C54 TiSi2 (Fddd), +1.2% uniaxial strain along [001] by PBEsol → theoretical band gap 0.0 eV [experimental value: unstrained TiSi2 (Fddd): band gap = 0 eV (a metal, no gap)]
ScAgCuZn (F-43m, cubic) by PET-MAD-S 1.6 (machine-learned potential) → heat of formation -0.2 eV atom⁻¹
Ti2ZnN MAX phase, -2.4% uniaxial strain along [1-100] by r2SCAN+rVV10 → DOS within ~0.2 eV of E_F 0.543 states/eV per atom, strain energy 6.993 meV per atom, σ (uniaxial, tension positive) -6.907 GPa
W2NiAl3 (R-3m, rhombohedral), -1.5% uniaxial strain along [0001] by HSE06 → DOS within ~0.2 eV of E_F 0.285 states/eV per atom, strain energy 4.351 meV per atom, σ (uniaxial, tension positive) -6.922 GPa
Zr2Zn3Ga (Pmm2, orthorhombic) by r2SCAN → lattice parameter a 3.242 Å, unit cell dimension b 4.272 Å, c-axis lattice parameter 7.381 Å, crystal density 7.283 g/cm³, mean nearest-neighbour distance 2.613 Å
Ga2SiGeTe2 (Cm, monoclinic) by PET-OMAD-S (machine-learned potential) (remark: doubtful: it includes the strain energy of another functional's geometry) → alloy formation enthalpy from the R-3m parent compounds GaGeTe and GaSiTe 0.697 meV per atom
Ta2WVC4 (Cmmm) by LAK (remark: doubtful: it includes the strain energy of another functional's geometry) → heat of formation -0.4 eV atom⁻¹
HfSi5C6 (R3, rhombohedral), +1.5% biaxial strain in the (0001) plane by DSH → theoretical band gap 2.4 eV
Mg2HfZrN4 (P2/m), +1.2% biaxial strain in the (010) plane by r2SCAN → cell volume per atom 12 A^3/atom
C54 RuAl2, +0.75% uniaxial strain along [010] by HSE06 → theoretical band gap 0.6 eV [experimental value: unstrained RuAl2 (Fddd): band gap = 0.3 eV (polycrystal, 95% dense, Arrhenius fit of resistivity above 500 K)]
ordered AlP0.5Sb0.5 (R-3m, rhombohedral) by PBEsol → cell volume per atom 19 A^3/atom
Al2NP (Pmn21, orthorhombic) by r2SCAN (remark: doubtful) → m_e* 0.28 mₑ
Cd2MgSTe2 (I-4m2, tetragonal) by PBEsol → theoretical direct gap E_g,dir 1.078 eV
Be4IrAl (F-43m) by PBEsol → elastic modulus C44 169.0 GPa, polycrystalline Poisson's ratio ν (Hill average) 0.148, speed of sound (longitudinal, polycrystalline) 7.492 km s⁻¹, polycrystalline transverse sound velocity 4.816 km s⁻¹, elastic-constant Debye temperature T_D 746.8 K
Cs4Au2SbP (Amm2) by PBEsol+D3(BJ) → theoretical band gap 0.7 eV
LiCa2SbO (P4/mmm, tetragonal) by PBEsol → elastic modulus C33 96.90 GPa, elastic modulus C44 55.84 GPa, polycrystalline Poisson's ratio ν (Hill average) 0.185, speed of sound (longitudinal, polycrystalline) 5.694 km s⁻¹, polycrystalline transverse sound velocity 3.541 km s⁻¹, elastic-constant Debye temperature T_D 433.3 K
LuInOSe2 (P4/nmm, tetragonal) by r2SCAN → crystal density 7.458 g/cm³, mean nearest-neighbour distance 2.456 Å, lattice parameter a 3.903 Å, c-axis lattice parameter 13.55 Å, average nearest-neighbor distance at the 4-coordinate Lu site 2.222 Å
Ba2PbSrO4 (Cmmm, orthorhombic) by HSE06 → crystal density 6.806 g/cm³, mean nearest-neighbour distance 2.657 Å, lattice parameter a 7.606 Å, unit cell dimension b 10.69 Å, c-axis lattice parameter 3.800 Å, average bond length from Ba to its 6 closest atoms 2.684 Å
RbRhSe2 (R3m, rhombohedral) by r2SCAN → m_e* 0.36 mₑ
K2BaCd2O4 (C2/m, monoclinic) by MACE-MPA-0+D3(BJ) (machine-learned potential) → minimum optical phonon frequency ω_min at the Γ point (imaginary modes negative) 68.60 cm^-1
ordered Hf0.25Ti0.75N (Pmm2, orthorhombic) by LDA (remark: doubtful: it includes the strain energy of another functional's geometry) → heat of formation -2.1 eV atom⁻¹
Zr2CP (R-3m, rhombohedral) by PBEsol → elastic modulus C13 122.4 GPa, elastic modulus C33 310.2 GPa, elastic modulus C44 150.2 GPa, polycrystalline Poisson's ratio ν (Hill average) 0.233, speed of sound (longitudinal, polycrystalline) 7.455 km s⁻¹, polycrystalline transverse sound velocity 4.398 km s⁻¹
MgScIrPb (F-43m, cubic), on the lattice of MgScIrSn by HSE06 → theoretical band gap 0.7 eV
ZnLa3O (Pm-3m), on the lattice of MgLa3O by HSE12s (remark: without LO-TO splitting) → highest phonon wavenumber at q = 0 (without LO–TO splitting) 323 cm^-1
ordered InAs0.25P0.75 (Cm, monoclinic) by r2SCAN → crystal density 4.928 g/cm³, mean nearest-neighbour distance 2.568 Å, lattice parameter a 15.61 Å, unit cell dimension b 4.205 Å, c-axis lattice parameter 7.279 Å, angle β between the conventional lattice vectors a and c 117.8 degrees
vulcanite CuTe (Pmmn, orthorhombic), +4.5% biaxial strain in the (001) plane by r2SCAN+rVV10 (remark: doubtful) → strain energy 20.36 meV per atom
NaCaLuH6 (P-6, hexagonal), at 5 GPa by HSE06 → minimum optical phonon frequency ω_min at the Γ point (imaginary modes negative) 65.50 cm^-1
TaHf4VC3 (P3m1, trigonal) by PBEsol → net magnetic moment μ 0.0 μ_B/atom
In2Ga3As2Sb3 (Imm2, orthorhombic) by PBEsol → theoretical band gap 0.0 eV
BeZnTe2 (P-4m2, tetragonal), +1.5% uniaxial strain along [001], other dimensions held by r2SCAN → theoretical band gap 2.0 eV
Cu2CdTiS4 (I-42m, tetragonal), -0.5% uniaxial strain along [100] by PBEsol → strain energy 0.054 meV per atom, σ (uniaxial, tension positive) -0.177 GPa
Ti2RuZn (P4/mmm, tetragonal), -2% uniaxial strain along [001] by PBEsol → DOS within ~0.2 eV of E_F 0.437 states/eV per atom, Fermi-surface average of v_F 3.401 10⁵ m/s, strain energy 2.216 meV per atom, σ (uniaxial, tension positive) -2.545 GPa